| Crystal | Symmetry | Case | Theory | Remark | Result | experiment |
|---|---|---|---|---|---|---|
| CdHgTe2 | No. 156 | at a pressure of 2 GPa | GGA-PBEsol | - | volume 32.8 Å³/atom | - |
| Bi3InTe6 | - | free-standing 2D crystal | DFT-LDA | doubtful | ionization energy 5.61 eV | - |
| W2TiVO8 | No. 47 | - | GGA-PBE | doubtful | energy of formation -2.27 eV/atom | - |
| body-centered tetragonal zinc monoxide | - | - | GW (G₀W₀@PBE) | - | computed band gap 1.81 eV | ZnO (P63mc): band gap 3.24 eV (powder, diffuse reflectance) |
| RuNiAl2 | No. 123 | - | PW91 | - | lowest optical phonon at the zone centre (negative if imaginary) 163.2 cm⁻¹ | - |
| In2AlAs2Sb | No. 44 | uniaxial [001] strain of -2% | DFT-LDA | without LO-TO splitting | top optical phonon 330 cm-1 | - |
| MoWO5 | No. 65 | - | vdW-DF-cx+U | doubtful: it includes the strain energy of another functional's geometry | energy relative to the I4mm order -3.141 meV/atom | - |
| Na2CoSnO4 | C2/m | - | GGA-PBEsol | - | volume 11.5 Å³/atom | - |
| As2InB3N6 | No. 156 | - | DFT-LDA | - | density of states within about 0.4 eV of the Fermi level 0.215 states/eV per atom | - |
| NbWSe3Te | P3m1 | - | rev-vdW-DF2 | - | density of states within about 0.2 eV of the Fermi level 0.514 states/eV per atom | - |
| In2GaAlN4 | I-42m | - | GGA-PBE | - | volume 13.5 Å³/atom | - |
| NaCsSe | P4/nmm | - | GGA-PBEsol | - | volume 36.9 Å³/atom | volume 33.56 Å³/atom (diffraction) |
| Mn4VO8 | No. 12 | - | r2SCAN meta-GGA | - | largest spin moment on one atom 4.450 μB | - |
| In3Cu5O4 | No. 8 | - | GGA-PBEsol | - | volume 15.5 Å³/atom | - |
| CuAu-ordered Ga2PAs | - | +1% isotropic strain within the (001) plane | GGA-PBE | - | volume 22.5 Å³/atom | - |
| manganese ditelluride (MnTe2) | No. 205 | - | revPBE | - | net moment 1.09 μB/atom | - |
| AlB3N4 | P-6m2 | at 6 GPa | rev-vdW-DF2 | - | change in volume -14.89 % | - |
| Y2Ni8GaAl | No. 65 | under biaxial strain of +1% in the (010) plane, other dimensions fixed | DFT-LDA | - | density of states within about 0.4 eV of the Fermi level 0.671 states/eV per atom | - |
| zinc-blende beryllium monosulfide | No. 216 | - | GGA-PBE | - | Poisson's ratio (Hill average) 0.211; longitudinal speed of sound in a polycrystal 8.790 km/s; transverse speed of sound in a polycrystal 5.317 km/s; elastic Debye temperature 717.9 K | - |
| CdZnTe2 | No. 156 | - | GGA-PBE | - | mean electron mass 0.07 m_e | - |
| AgCu5Cl6 | P3m1 | +1.5% uniaxial strain along [11-20] | GFN1-xTB (tight binding) | - | computed smallest direct gap 1.451 eV | - |
| Zn2SnSiO6 | No. 146 | - | GGA-PBEsol | - | mean electron mass 0.25 m_e | - |
| elemental tin (Sn) | No. 227 | at a pressure of 8 GPa | r2SCAN meta-GGA | - | computed smallest direct gap 0.389 eV | Sn (α (gray tin), Fd-3m) at ambient pressure: band gap 0.0 eV (zero-gap) |
| ScIn2N3 | No. 156 | - | DFT-LDA | without LO-TO splitting | top optical phonon 632 cm-1 | - |
| ScPb2TaO6 | No. 25 | - | SevenNet-l3i5 (machine-learned potential) | without LO-TO splitting | top optical phonon 709 cm-1 | ScPb2TaO6 (Fm-3m): highest zone-centre phonon 830 cm⁻¹ (Raman scattering) |
| LaZrNO2 | Pmma | at 5 GPa | GGA-PBEsol | - | computed band gap 1.31 eV | LaZrNO2 (Pnma) at ambient pressure: band gap 2.8 eV |
| K2PdCl4 | P4/mmm | - | GW (G₀W₀@PBE) | - | computed band gap 3.85 eV | optical gap 1.83 eV (single crystal, 8 K, optical absorption) |
| RuPdGe2 | No. 31 | +1.5% isotropic strain within the (100) plane | GGA-PBE | - | energy relative to the unstrained cell 6.005 meV/atom; mean in-plane stress, positive in tension 4.028 GPa | - |
| cobalt monoselenide (CoSe) | No. 194 | - | GGA-PBEsol | - | density of states within about 0.2 eV of the Fermi level 0.921 states/eV per atom; mean Fermi velocity 3.239 10⁵ m/s | - |
| GaB3N3P | No. 25 | - | GFN1-xTB (tight binding) | doubtful | hole mass (harmonic mean over directions) 0.539 m_e | - |
| Zr2CN | P4/mmm | on the lattice of Nb2CN | GGA-PBEsol | without LO-TO splitting | top optical phonon 637 cm-1 | - |
| MgCd2ZnO4 | No. 156 | - | GGA-PBEsol | - | volume 14.0 Å³/atom | - |